Formula  Space group  Case  expt.  Theory  Remark  Result
Ba2BiTaO6  I4/m  on the lattice of Sr2BiTaO6  -  DFT-PBE  -  mh* (harmonic average over directions) 0.399 mₑ
orthorhombic O₄SiTi  Cmmm  -  -  DFT-PBEsol  -  volume 9 Å³ per atom
cubic MnS₂  Pa-3  FM spin arrangement  -  DFT-PBEsol  doubtful: the average over energy may be far from the value at the Fermi level itself, and can even change the other way  DOS near EF (about ±0.4 eV) 0.636 states/eV per atom
alpha-O₈V₂Zn₃  -  -  a = 6.088, b = 11.489, c = 8.28 Å (single crystal, single-crystal X-ray diffraction, on the paper's own axes)  PBE+U  -  cell length a 6.179 Å; unit-cell edge length b 11.76 Å; c 8.378 Å